Simulation summary

1. In₃Li₅O₄ in Pm, #6: DFT (PBE) mean distance d_avg of the 2 nearest atoms from the Li site 1.844 angstrom
2. Sr3CaMn2O6 in Cm: r2SCAN meta-GGA max. atomic spin moment ms 3.740 Bohr magnetons
3. cassiterite (SnO₂), started as Imma: DFT-LDA Voigt–Reuss–Hill shear modulus 75.12 GPa, polycrystalline Young's modulus (Hill) 199.0 GPa, C11 209.7 GPa, C12 172.3 GPa, C13 145.6 GPa, C33 403.9 GPa [experiment: shear modulus 101.7 GPa, Young's modulus 236 GPa (298 K), C11 261.7 GPa (single crystal), C12 177.2 GPa (single crystal), C13 155.5 GPa (single crystal), C33 449 GPa (single crystal, ultrasonic pulse superposition)]
4. WPCl in P6̄m2, #187, on the lattice of WPBr: PBE+D3(BJ) electronic density of states near the Fermi level (within about 0.2 eV) 0.887 states/eV per atom
5. FeCoNiPt in P4/mmm, on the lattice of FePdNiPt: DFT (PBEsol) calculated band gap Eg 0.00 eV
6. ZnGeN₂ in R3̄m, #166: r2SCAN meta-GGA calculated band gap Eg 1.24 eV [experiment: ZnGeN2 (orthorhombic, Pna21): band gap 3.3 eV]
7. Ba₃HfZr₂O₉ in Cmmm, #65: MACE-MPA-0 (machine-learned potential) mean atomic volume 15.2 Å³/atom
8. HgSe in P3121, on the lattice of HgS: DFT (PBEsol) calculated band gap Eg 0.00 eV [experiment: unstrained HgSe (F-43m): band gap 0.0 eV (zero-gap material)]
9. AlNbO4 in I41/a: SevenNet-l3i5 (machine-learned potential) enthalpy of formation -2.66 eV/atom
10. ordered In₀.₆Ga₀.₄P in R3m, #160, -3% biaxial strain in the (0001) plane: GFN1-xTB (tight binding) energy difference ΔE with respect to the unstrained lattice 19.11 meV per atom, ⟨σ∥⟩ (tension positive) -4.300 GPa
11. MnFeNi₂ in I4̄m2, #119, +3.6% biaxial strain in the (001) plane, other dimensions held: DFT (PBE) (remark: not the ground state) Fermi velocity averaged over the Fermi surface 2.918 10⁵ m/s, max. atomic spin moment ms 3.177 Bohr magnetons
12. RuIr2Ni in P3m1: DFT (PBEsol) electronic density of states near the Fermi level (within about 0.2 eV) 1.199 states/eV per atom, Fermi velocity averaged over the Fermi surface 3.568 10⁵ m/s, intraband plasma frequency ωp (isotropic average) 6.661 eV, in-plane Drude plasma frequency 6.870 eV, free-carrier plasma energy in the c direction 6.221 eV, ρ0λ averaged over transport directions 5.361 10⁻¹⁶ Ω m²
13. InAl2P3 in P3m1, +2% uniaxial strain along [1-100]: LAK energy difference ΔE with respect to the unstrained lattice 3.409 meV per atom, uniaxial stress (tension positive) 2.446 GPa
14. TiIrNi2Si4 in Pm, on the lattice of TiIrPd2Si4: PW91 electronic density of states near the Fermi level (within about 0.2 eV) 0.372 states/eV per atom
15. Al2PSb in P-4m2, -1.2% uniaxial strain along [100]: PET-OMat-S (machine-learned potential) minimum optical phonon frequency ω_min at the Γ point (imaginary modes negative) 95.50 1/cm
16. MgCd₃Zn₃O₇ in Cm, #8, -0.8% uniaxial strain along [001]: DFT (PBE) effective mass of electrons 0.09 m0